DFT results

DFT (PBEsol) gives TiTaCu2 (Pmmm) a Poisson's ratio (Hill average) of 0.355, a longitudinal speed of sound in a polycrystal of 4.752 km/s, a transverse speed of sound in a polycrystal of 2.251 km/s and an elastic Debye temperature of 312.0 K. DFT (PBEsol) predicts that VMn (Pm-3m) has a Poisson's ratio (Hill average) of 0.289, a longitudinal speed of sound in a polycrystal of 7.535 km/s, a transverse speed of sound in a polycrystal of 4.103 km/s and an elastic Debye temperature of 605.3 K. In experiments on Ga1 P1 (F-43m), the Poisson's ratio is 0.31 (single crystal), the Knoop hardness is 950 kgf/mm² (25 g load, orientation-dependent), the longitudinal speed of sound is 6.3 km/s, the transverse speed of sound is 3.75 km/s and the Debye temperature is 435 K. DFT (r2SCAN) gives Ga1 P1 a Poisson's ratio (Hill average) of 0.225, a Vickers hardness (empirical estimate) of 8.947 GPa, a longitudinal speed of sound in a polycrystal of 6.363 km/s, a transverse speed of sound in a polycrystal of 3.790 km/s and an elastic Debye temperature of 458.1 K. DFT (r2SCAN) predicts that cubic perovskite CaMoO₃ has a Poisson's ratio (Hill average) of 0.345, a longitudinal speed of sound in a polycrystal of 7.744 km/s, a transverse speed of sound in a polycrystal of 3.765 km/s and an elastic Debye temperature of 547.8 K. DFT (PBEsol) gives orthorhombic ordered Zr₀.₅Hf₀.₅O₂ (#65) (remark: doubtful) a Poisson's ratio (Hill average) of 0.302 and a longitudinal speed of sound in a polycrystal of 6.927 km/s. As measured, GeTe (R3m) has a longitudinal speed of sound of 3.3 km/s (polycrystal, resonant ultrasound spectroscopy) and a transverse speed of sound of 1.74 km/s (polycrystal, 300 K, resonant ultrasound). As measured, GeTe (rhombohedral, R3m) has a Poisson's ratio of 0.25 (ceramic, 300 K, derived from ultrasonic sound velocities). As measured, GeTe (trigonal, distorted NaCl, R3m) has a Debye temperature of 205 K (calorimetric, three-dimensional Debye fit, 50 K to room temperature). DFT (PBE) predicts that β-GeTe has a Poisson's ratio (Hill average) of 0.170, a longitudinal speed of sound in a polycrystal of 4.144 km/s, a transverse speed of sound in a polycrystal of 2.613 km/s and an elastic Debye temperature of 285.6 K. In experiments on As1 Ga1 (F-43m), the Poisson's ratio is 0.24, the microindentation hardness is 721 kgf/mm², or 7.07 GPa (zinc blende, 20 g load, PMT-3 microhardness tester), the longitudinal speed of sound is 5.24 km/s, the transverse speed of sound is 3.35 km/s (300 K) and the Debye temperature is 344 K (zincblende, 300 K). PBE+D3 gives As1 Ga1 a Poisson's ratio (Hill average) of 0.238, a Vickers hardness (empirical estimate) of 6.147 GPa, a longitudinal speed of sound in a polycrystal of 4.801 km/s, a transverse speed of sound in a polycrystal of 2.813 km/s and an elastic Debye temperature of 324.9 K. Experiment gives BAs (F-43m) a Poisson's ratio of 0.22 (cubic), a Knoop hardness of 19 GPa and a Debye temperature of 668 K (single crystal, calorimetric, low-temperature heat capacity). rev-vdW-DF2 gives cubic BAs (#216) a Poisson's ratio (Hill average) of 0.146, a Vickers hardness (empirical estimate) of 18.75 GPa, a longitudinal speed of sound in a polycrystal of 7.643 km/s, a transverse speed of sound in a polycrystal of 4.920 km/s and an elastic Debye temperature of 669.2 K. In experiments on TiC (Fm-3m), the longitudinal speed of sound is 10.03 km/s (298 K), the transverse speed of sound is 6.1 km/s (ceramic, 96% dense, pulse-echo ultrasonic) and the Debye temperature is 923 K. In experiments on TiC (NaCl type, Fm-3m), the Poisson's ratio is 0.188 (ceramic, 296 K, hot pressed, porosity below 2%). DFT (PBEsol) predicts that B3 TiC has a Poisson's ratio (Hill average) of 0.408, a longitudinal speed of sound in a polycrystal of 7.521 km/s, a transverse speed of sound in a polycrystal of 2.962 km/s and an elastic Debye temperature of 426.5 K. DFT (r2SCAN) gives full-Heusler AlTaFe₂ a Poisson's ratio (Hill average) of 0.225, a longitudinal speed of sound in a polycrystal of 6.576 km/s, a transverse speed of sound in a polycrystal of 3.916 km/s and an elastic Debye temperature of 554.3 K. DFT (PBE) predicts that cubic ordered Sn₀.₅Si₀.₅O₂ (#216) has a Poisson's ratio (Hill average) of 0.386, a longitudinal speed of sound in a polycrystal of 7.111 km/s, a transverse speed of sound in a polycrystal of 3.062 km/s and an elastic Debye temperature of 363.9 K. In experiments on As (rhombohedral, R-3m), the Debye temperature is 275 K (298 K, calorimetric). PBE+D3 predicts that cubic As (#221) has a Poisson's ratio (Hill average) of 0.279, a longitudinal speed of sound in a polycrystal of 4.710 km/s, a transverse speed of sound in a polycrystal of 2.607 km/s and an elastic Debye temperature of 317.6 K. DFT (LDA) predicts that cubic Li₃Bi has a Poisson's ratio (Hill average) of 0.182. When unstrained N1 Sc1 (Fm-3m) is measured, the Debye temperature is 721 K. rev-vdW-DF2 predicts that cubic N1 Sc1 (#225) (constrained to the InN lattice) has a Poisson's ratio (Hill average) of 0.135, a longitudinal speed of sound in a polycrystal of 8.086 km/s, a transverse speed of sound in a polycrystal of 5.254 km/s and an elastic Debye temperature of 727.8 K. optB86b-vdW predicts that cubic P1 Y1 (#225) has a Poisson's ratio (Hill average) of 0.220, a longitudinal speed of sound in a polycrystal of 6.238 km/s, a transverse speed of sound in a polycrystal of 3.739 km/s and an elastic Debye temperature of 436.7 K. DFT (LDA) gives Zn4SO7 (F-43m) a Poisson's ratio (Hill average) of 0.394, a longitudinal speed of sound in a polycrystal of 6.316 km/s, a transverse speed of sound in a polycrystal of 2.643 km/s and an elastic Debye temperature of 397.9 K.